According to HSE06@PBE, cubic pyrochlore yttrium digermanate (remark: doubtful: the k-points may have missed a band edge, or a crossing of bands) has a computed band gap of 5.07 eV.

According to HSE06@PBE, a sheet of SnZrS4 (+1.6% uniaxial strain in its plane, at right angles to a shortest lattice vector) has a computed band gap of 1.14 eV.

According to HSE06, SiGe [P3m1] has a computed band gap of 1.05 eV. In experiments on Si0.5Ge0.5 (alloy, amorphous), the optical gap is 1.43 eV (film, hydrogenated a-Si,Ge:H, about 50 at.% Ge, magnetron sputtered, Tauc plot).

According to RPBE, La2Pd2ZnSn [Pc] (-2.4% biaxial strain in the (100) plane) has a computed band gap of 0.00 eV.

At the PBE level, HgZn3S4 [P3m1] (+0.75% biaxial strain in the (0001) plane) shows a computed band gap of 0.81 eV.

At the LAK level, SnGeSi2O8 [Cmm2] (-2% biaxial strain in the (001) plane) shows a computed band gap of 3.75 eV.

At the PBE+SOC level, a sheet of TiS2 (titanium(IV) sulfide) (on the lattice of TiSe2) shows a computed band gap of 0.23 eV.

At the GW (G₀W₀@PBE) level, MgCaTe2 [P3m1] (+2.4% biaxial strain in the (0001) plane) shows a computed band gap of 3.26 eV.

At the HSE06@PBE level, Ru4Ge3Si [R3] (-2.25% biaxial strain in the (0001) plane) (remark: doubtful: the k-points may have missed a band edge, or a crossing of bands) shows a computed band gap of 0.34 eV.

According to LDA, HfAsI [P3m1] (-2% biaxial strain in the (0001) plane) has a computed band gap of 0.88 eV.

According to PBE0, TiSi2O6 [C2] has a computed band gap of 6.81 eV.

According to HSE06, AgAlCl2Br2 [Cm] has a computed band gap of 3.75 eV.

At the PBEsol level, OsMg2H6 [Fm-3m] (-1% biaxial strain in the (111) plane) shows a computed band gap of 3.24 eV.

At the HSE06@PBE level, AlLuLa2O6 [R3] shows a computed band gap of 6.17 eV.

At the PBEsol level, Ni2LaSi [R-3m] (+3.38% shear strain between [0001] and [11-20]) shows a computed band gap of 0.00 eV.

According to r²SCAN, wurtzite magnesia has a computed band gap of 4.22 eV. Measurements on MgO (rock salt, Fm-3m) find a band gap of 7.83 eV.